When ScInN2 [P3m1] (+2.4% biaxial strain in the (0001) plane) is calculated with LDA, the energy relative to the unstrained structure is 8.478 meV per atom and the half-trace of the in-plane stress tensor (compression negative) is 3.278 GPa.
When ordered Ge0.375Si0.625 [Cm] (+1% uniaxial strain along [100]) is calculated with PBEsol, the maximum distance from Si to its first-shell neighbors is 2.414 Å and the average transverse strain is -0.172 %.
When EuGe2-type barium silicide is calculated with PBEsol, the lowest zone-center optical phonon frequency (negative if imaginary) is 143.7 1/cm.
When scandium orthoaluminate [C2/m] (-0.75% biaxial strain in the (001) plane) is calculated with LDA, the average volume per atom is 10.0 Å^3/atom. In the lab, unstrained ScAlO3 (Pnma) shows a volume of 9.30 Å³/atom (293 K, diffraction).
When Pb2TiRuO6 [I4/m] (-0.8% uniaxial strain along [001]) is calculated with r2SCAN, the lattice parameter a is 5.577 Å, the lattice constant c is 7.850 Å, the density is 8.967 g/cm^3, the average nearest-neighbor distance is 2.105 Å, the smallest first-neighbour distance of oxygen is 1.951 Å and the maximum distance from O to its first-shell neighbors is 1.986 Å.
We ran LAK on Ga2AlBP4 [Cm] and found that its directionally averaged hole effective mass (harmonic mean) is 0.291 m0.
When cubic CsPbBr3 [Pm-3m] (-0.8% uniaxial strain along [111]) is calculated with MACE-MPA-0 (machine-learned potential), the average volume per atom is 43.4 Å^3/atom. Experiment gives unstrained CsPbBr3 (Pm-3m) a volume of 40.45 Å³/atom (diffraction).
We ran r2SCAN on Co3NiCu3Zn [P-6m2] (at 6 GPa) and found that its computed band gap is 0.00 eV.
When MnHgSe2 [R3m] is calculated with r2SCAN (remark: not the ground state; doubtful: it includes the strain energy of another functional's geometry), the formation energy is -0.57 eV per atom.
We ran PBE0@PBE on zinc-blende boron monoarsenide (+3.38% shear strain between [001] and [110]) and found that its computed band gap is 2.25 eV. In experiments on unstrained BAs (cubic, F-43m), the band gap is 1.81 eV.
When scheelite-type hafnium orthosilicate is calculated with PBEsol, the computed direct band gap is 4.998 eV.
We ran r2SCAN on cubic perovskite caesium cadmium fluoride [Pm-3m] and found that its average volume per atom is 18.1 Å^3/atom.
When PtCoOSe [R3m] (-3% uniaxial strain along [11-20]) is calculated with CHGNet 0.3.0 (machine-learned potential), the energy relative to the unstrained structure is 0.657 meV per atom and the tension-positive uniaxial stress is -0.571 GPa.
We ran HSE06@PBE on aluminium sulphide [P-3m1] and found that its computed direct band gap is 2.777 eV. Measurements on Al2S3 (P61) find a band gap of 4.1 eV.
When titanium orthosilicate [Pmma] (+2.25% biaxial strain in the (001) plane) is calculated with PW91, the me* is 1.38 m0.
When Fe2PtPd [P4/mmm] is calculated with PBE, the net magnetic moment μ is 1.67 μB per atom.
When ScB2As3 [Cmc21] (at 16 GPa) is calculated with PBE, the average volume per atom is 14.8 Å^3/atom.
We ran PBE on ordered Si0.5Ge0.5 [I-4m2] and found that its formation energy is 0.32 eV per atom.
When Ti2PtPdSi4 [Pm] is calculated with MACE-MPA-0 (machine-learned potential) (remark: doubtful: it relaxed to a cell whose proportions differ from the given one's by over 8%), the lowest zone-center optical phonon frequency (negative if imaginary) is 76.20 1/cm.
When ordered AlTe0.5S0.5 [Fmmm] is calculated with PET-MAD-S 1.6 (machine-learned potential), the average volume per atom is 25.1 Å^3/atom.
When Ti2S3Se [P-3m1] is calculated with PBE+D3(BJ), the average volume per atom is 18.6 Å^3/atom.
When zinc-blende gallium(III) nitride [F-43m] is calculated with PBEsol (remark: without LO-TO splitting), the highest-frequency Γ mode without LO–TO splitting is 534 1/cm. Measurements on it find a highest zone-centre phonon of 552 cm⁻¹.
We ran PBEsol on TiRuIrAl [P4mm] (at 3 GPa) and found that its lattice parameter a is 3.027 Å, its lattice constant c is 5.964 Å, its density is 11.19 g/cm^3, its average nearest-neighbor distance is 2.591 Å, its smallest first-neighbour distance of iridium is 2.615 Å and its maximum distance from Ir to its first-shell neighbors is 3.027 Å.
When B2PAs [P-4m2] is calculated with HSE06, the computed direct band gap is 2.030 eV.
We ran PET-MAD-S 1.6 (machine-learned potential) on ordered Sn0.2Si0.8C [R3m] and found that its lowest zone-center optical phonon frequency (negative if imaginary) is 104.2 1/cm.
When CoAg [R-3m] (at 12 GPa) is calculated with EAM (force field), the average volume per atom is 13.3 Å^3/atom.
We ran r2SCAN on InGaAl2Sb4 [Pm] and found that its computed band gap is 0.41 eV.
We ran PBE on MnNiO2 [C2/m] (on the lattice of FeNiO2) and found that its largest atomic spin magnetic moment is 4.083 μ_B.
When NaLa2FeO6 [R-3] (+1% biaxial strain in the (11-20) plane) is calculated with PBEsol, the net magnetic moment μ is 0.30 μB per atom.
We ran LDA on CsCl-type ruthenium monoaluminide and found that its density of states within about 0.2 eV of the Fermi energy is 0.752 states/eV per atom, its polycrystalline shear modulus in the Voigt-Reuss-Hill approximation is 119.9 GPa, its Hill-averaged Young's modulus is 306.9 GPa, its C11 is 359.4 GPa, its C12 is 168.5 GPa and its C44 is 139.7 GPa. Measurements on it find a shear modulus of 106 GPa (polycrystal, experimental column of Table 8) and a Young's modulus of 271 GPa (polycrystal, experimental column of Table 8).
When HfSiO [P4/nmm] is calculated with PBEsol (remark: doubtful), the density of states within about 0.2 eV of the Fermi energy is 0.164 states/eV per atom.
When 1T-VS2 [P-3m1] is calculated with rVV10, the net magnetic moment μ is 0.19 μB per atom.